First-principles data

At the PET-OMat-S (machine-learned potential) level, Zr₂Rh₃Si in R-3m, No. 166 (remark: without LO-TO splitting) shows a highest Γ-point phonon frequency of 382 cm^-1. According to PET-MAD-S 1.6 (machine-learned potential), ordered NaCd₀.₅Zn₀.₅F₃ in Fm-3m, No. 225 (remark: without LO-TO splitting) has a highest Γ-point phonon frequency of 564 cm^-1. According to MACE-MPA-0 (machine-learned potential), GdCuO2 in P63/mmc (-3% biaxial strain in the (0001) plane, other dimensions held) (remark: without LO-TO splitting) has a highest Γ-point phonon frequency of 738 cm^-1. At the PET-MAD-S 1.6 (machine-learned potential) level, A15 Nb₃Au (remark: without LO-TO splitting) shows a highest Γ-point phonon frequency of 269 cm^-1. At the PBEsol level, Ag₄SnSb in P4/mmm, No. 123 ((110) biaxial strain, ε = +1%) (remark: without LO-TO splitting) shows a highest Γ-point phonon frequency of 141 cm^-1. At the r2SCAN+D3(BJ) level, SiH₃I in Pmn2₁, No. 31 (at 3 GPa) (remark: without LO-TO splitting) shows a highest Γ-point phonon frequency of 2295 cm^-1. At the PBEsol level, Ga₄N₂PAs in P3m1, No. 156 (remark: without LO-TO splitting) shows a highest Γ-point phonon frequency of 599 cm^-1. According to r²SCAN, RbBeCl₃ in Cmc2₁, No. 36 (+0.8% axial strain in the [001] direction) (remark: without LO-TO splitting) has a highest Γ-point phonon frequency of 627 cm^-1. According to HSE06, fluorite-type PtGa2 in Fm-3m (-1% uniaxial strain along [001]) (remark: without LO-TO splitting) has a highest Γ-point phonon frequency of 172 cm^-1. According to r²SCAN, Pb4SnSTe4 in R-3m (-1% biaxial strain in the (10-10) plane) (remark: without LO-TO splitting) has a highest Γ-point phonon frequency of 186 cm^-1. According to r²SCAN, MgCd3S4 in P3m1 (+3% uniaxial strain along [0001], other dimensions held) (remark: without LO-TO splitting) has a highest Γ-point phonon frequency of 347 cm^-1. According to PET-MAD-S 1.6 (machine-learned potential), BeZn₄S₅ in I-4m2, No. 119 (remark: without LO-TO splitting) has a highest Γ-point phonon frequency of 570 cm^-1. At the HISS level, Ba₄GeP in P4/mmm, No. 123 ([110], [001] shear strain component = +3.6%) (remark: without LO-TO splitting) shows a highest Γ-point phonon frequency of 192 cm^-1. According to HSE06, NaAlSe₂ in C2/c, No. 15 (remark: without LO-TO splitting) has a highest Γ-point phonon frequency of 428 cm^-1. According to HSE06, CoB in Cmcm, No. 63 ([010], [100] shear strain component = +1.12%) (remark: without LO-TO splitting) has a highest Γ-point phonon frequency of 727 cm^-1. According to PBEsol, Rb₂H₂S in C2/c, No. 15 (remark: without LO-TO splitting) has a highest Γ-point phonon frequency of 4005 cm^-1. According to r²SCAN, ordered Ta₅Mo₀.₅W₀.₅ in C2/m, No. 12 ((001) biaxial strain, ε = +1.5%) (remark: without LO-TO splitting) has a highest Γ-point phonon frequency of 204 cm^-1. According to PBEsol, KRbMg3GeP4 in P2 (+1.2% uniaxial strain along [001]) (remark: without LO-TO splitting) has a highest Γ-point phonon frequency of 374 cm^-1. At the r²SCAN level, HfZrRh2As2 in P-4m2 (remark: without LO-TO splitting) shows a highest Γ-point phonon frequency of 235 cm^-1. According to r²SCAN, ordered MgS₀.₅Se₀.₅ in R-3m, No. 166 (at 2.5 GPa) (remark: without LO-TO splitting) has a highest Γ-point phonon frequency of 362 cm^-1. At the PBEsol level, wolframite-type NiMoO₄ ((001) plane strained biaxially by -3%, remaining dimensions unchanged) (remark: not the ground state; without LO-TO splitting) shows a highest Γ-point phonon frequency of 802 cm^-1. In experiments on unstrained NiMoO4 (P2/c), the highest zone-centre phonon is 852 cm⁻¹ (polycrystal, 295 K, Raman spectroscopy). According to PET-MAD-S 1.6 (machine-learned potential), ordered Ga₀.₅Al₀.₅P₀.₇₅Sb₀.₂₅ in Amm2, No. 38 (remark: without LO-TO splitting) has a highest Γ-point phonon frequency of 409 cm^-1. At the PBEsol level, CuGaSnSe₄ in I-4, No. 82 (remark: without LO-TO splitting) shows a highest Γ-point phonon frequency of 241 cm^-1. At the HSE06 level, TaPt in P4/mmm, No. 123 (remark: without LO-TO splitting) shows a highest Γ-point phonon frequency of 162 cm^-1.